{"formula": "Tl3BiTe4", "sg": "I4/mmm", "xc": "OFR2", "calculated energy band gap [eV]": 0.0}
{"formula": "CsRbCaCl4", "sg": "I4mm", "case": "-1.2% biaxial strain in the (001) plane", "xc": "HSE06 hybrid DFT", "calculated energy band gap [eV]": 6.4}
{"formula": "HfZrPtS6", "sg": "Cm", "xc": "GW (G0W0@HSE06)", "calculated energy band gap [eV]": 2.2}
{"formula": "Mg3Hf2TiIr3Al3", "sg": "Imm2", "xc": "HSE06 hybrid DFT", "calculated energy band gap [eV]": 1.5}
{"formula": "Cu2CdSiS4", "sg": "Pmn2_1", "case": "at 2.5 GPa", "xc": "DD-r²SCANH", "calculated energy band gap [eV]": 2.7, "experimental value": "Cu2CdSiS4 (Pmn21) at ambient pressure: band gap = 2.52 eV (powder, UV/Vis/NIR diffuse reflectance)"}
{"formula": "VCr3B2", "sg": "Fmm2", "xc": "vdW-DF3-opt2", "calculated energy band gap [eV]": 0.0}
{"formula": "LaZn3Si", "sg": "I4mm", "case": "on the lattice of LaZn3Al", "xc": "PBEsol+D3(BJ)+SOC", "calculated energy band gap [eV]": 0.0}
{"formula": "Sr2PtPd3", "sg": "R-3m", "xc": "HSE06 hybrid DFT", "calculated energy band gap [eV]": 0.0}